| Formula | Symmetry | Case | Method | Result | observed |
|---|---|---|---|---|---|
| scandium vanadium antimonide (ScVSb) | - | slab model of the (001) surface, about 13 Å thick (on the ordered crystal's own axes) | N12 | work function Φ 3.43 eV | - |
| Co4Pd3 | Immm | (010) surface, 8.8 Å film | MACE-MPA-0 (machine-learned potential) | specific surface energy 1.94 J/m^2 | - |
| iron gallium silicide (Fe2GaSi) | P4/mmm, No. 123 | substitutional aluminum impurity at the iron site, 1 in 16 | DFT-PBEsol | substitutional energy 1.30 eV | - |
| MnRh6Cd3In2 intermetallic | Cmmm, No. 65 | - | DFT-PBEsol | net magnetization 0.35 Bohr magnetons per atom | - |
| At6Cs2Po | Fm-3m, No. 225 | - | DFT-PBEsol | ν_VRH 0.308; v_L (polycrystal) 1.738 km/s; polycrystalline transverse sound velocity 0.915 km/s; Debye temperature from elastic constants 84.12 K | - |
| titanium gallium carbide (Ti3GaC) | P4/mbm, No. 127 | (101) face, 11.8 Å film | DFT-r2SCAN | density of states within about 0.2 eV of the Fermi energy 0.786 states/eV per atom | - |
| ClRhTe | C2/m, No. 12 | nanosheet, 1 layer | DFT (LDA) | computed minimum direct band gap 1.004 eV | bulk ClRhTe (C2/m): band gap 0.7 eV (295 K, transmission EELS excitation onset) |
| FO4VZr | C2/m, No. 12 | substitutional niobium impurity at the vanadium site, 1 in 4 | DFT-HSE06 | cell parameter a 9.090 Å; b 6.794 Å; c lattice constant 6.574 Å; ⟨d_NN⟩ (dopant site, 4-fold coordination) 1.821 Å; ΔV_atom/V_atom 2.587 % | - |
| titanium vanadium germanide (TiVGe) | I4/mmm, No. 139 | (001) face, 13.8 Å film | DFT-r2SCAN | work function Φ 3.46 eV | - |
| ZrAu2Al intermetallic | Fm-3m, No. 225 | substitutional hafnium impurity at the zirconium site, 1 in 8 | r2SCAN+rVV10 | substitutional energy 0.19 eV | - |
| Y2PtGa8 | P4/mmm | - | DFT (LDA) | density of states within about 0.4 eV of the Fermi energy 0.354 states/eV per atom | - |
| AgCu5 intermetallic | Amm2, No. 38 | (110) face, 6.7 Å film | BEEF-vdW | work function Φ 4.47 eV | - |
| Hf2ZrW3C6 | C2/m | - | HSEsol | density of states within about 0.4 eV of the Fermi energy 0.226 states/eV per atom | - |
| niobium monoxide | Pm-3m, No. 221 | substitutional hydrogen impurity at the oxygen site, 1 in 12 | DFT-HSE06 | substitutional energy 5.01 eV | - |
| NaLi2Sb | Fm-3m | (110) surface, 12.0 Å film | DFT-PBEsol | ionization potential (IP) 3.74 eV | - |
| CaCu4Zn2 intermetallic | I4/mmm, No. 139 | (101) face, 3.9 Å film | PET-OMat-S (machine-learned potential) | specific surface energy 1.22 J/m^2 | - |